Computed values

We ran DFT-PBEsol on TaZr2N3 in Immm (on the lattice of Zr2VN3) and found that its lowest optical phonon frequency at Γ (imaginary shown as negative) is 113.4 cm^-1.

When SiSn in Cm (at 3 GPa) is calculated with DFT (r2SCAN), the lattice constant a is 13.84 angstrom, the lattice constant b is 4.147 angstrom, the c is 5.937 angstrom, the ρ is 4.733 g cm⁻³ and the average nearest-neighbor distance ⟨d_NN⟩ is 2.458 angstrom.

We ran hybrid DFT (HSE06) on LiRuPdIn in F-43m and found that its near-Fermi-level density of states (DOS, window half-width ≈ 0.2 eV) is 0.572 states/eV per atom, its mean Fermi velocity ⟨v_F⟩ is 6.265 10⁵ m/s, its shear modulus (VRH average) is 47.15 GPa, its aggregate Young's modulus Y (VRH) is 126.2 GPa, its stiffness matrix element C11 is 168.5 GPa and its stiffness matrix element C12 is 111.2 GPa.

We ran TASK on AgMgRbTe2 in I-4m2 (remark: doubtful) and found that its directional harmonic mean hole mass ⟨1/m_h*⟩⁻¹ is 0.907 m_0.

We ran GW (G₀W₀@HSE06) on AlSc2Ga2N5 in R3m (at 9 GPa) and found that its calculated direct band gap is 2.780 eV.

When Ba2CoGa in R3m is calculated with BEEF-vdW, the volume is 35.9 Å^3/atom.

When Hf4ZrCu in P4/mmm is calculated with DFT (LDA), the volume is 19.3 Å^3/atom.

When silicon carbide (SiC) in P3m1 (-1.5% biaxial strain in the (11-20) plane) is calculated with GFN1-xTB (tight binding), the volume is 11.0 Å^3/atom. As measured, unstrained SiC (R3m) has a volume of 10.33 Å³/atom (diffraction).

We ran DFT (LDA) on HgBeZn2S2Se2 in P2 (+1.5% shear strain between [001] and [010]) and found that its calculated direct band gap is 0.924 eV.

When Sb2O2Se in I4/mmm is calculated with hybrid DFT (HSE06), the calculated bandgap is 0.58 eV.

When Cs3FrBr4 in Cmmm (-2.25% biaxial strain in the (010) plane, other dimensions held) is calculated with r2SCAN+D3(BJ)-ATM (remark: without LO-TO splitting), the top zone-centre optical mode is 93 cm^-1.

We ran hybrid DFT (HSE06) on MgLu2Ag in Fm-3m and found that its calculated bandgap is 0.00 eV.

When TaLu2KO6 in C2/m is calculated with r2SCAN+D3(BJ) (remark: doubtful), the directional harmonic mean hole mass ⟨1/m_h*⟩⁻¹ is 2.026 m_0.

We ran GAM on TiSe2I2 in C2/m (remark: doubtful: it includes the strain energy of another functional's geometry) and found that its formation energy is -0.51 eV/atom.

We ran DFT (r2SCAN) on IrLaSr in P3m1 (remark: without LO-TO splitting) and found that its top zone-centre optical mode is 140 cm^-1.

We ran hybrid DFT (HSE06) on Zn4CdS2Te3 in R3m (-0.8% biaxial strain in the (10-10) plane) and found that its ε_zz (z normal to the (10-10) plane) is 0.666 %.

We ran TASK on CuNiCrS4 in I222 and found that its near-Fermi-level density of states (DOS, window half-width ≈ 0.4 eV) is 0.559 states/eV per atom.

We ran DFT (r2SCAN) on GaW4GeC2 in P-6m2 and found that its formation energy is 0.13 eV/atom.

We ran DFT (r2SCAN) on AgPdHf2 in P4/mmm (on the lattice of Lu2PdAg) (remark: doubtful) and found that its mean Fermi velocity ⟨v_F⟩ is 3.385 10⁵ m/s.

When Y3GeSe2 in C2/m is calculated with mBEEF, the near-Fermi-level density of states (DOS, window half-width ≈ 0.4 eV) is 0.298 states/eV per atom.

We ran DFT-PBEsol on AlAgGeS4 in I-4 and found that its bulk modulus B_0 is 40 GPa.

When AlGa3N2P2 in P3m1 is calculated with DFT-PBEsol, the bulk modulus B_0 is 111 GPa.

We ran DFT (r2SCAN) on Ni6NbSi in P-6m2 and found that its formation energy is -0.26 eV/atom.

We ran HSE06+D3(BJ) on GaAuTe2 in P1 and found that its calculated bandgap is 0.37 eV.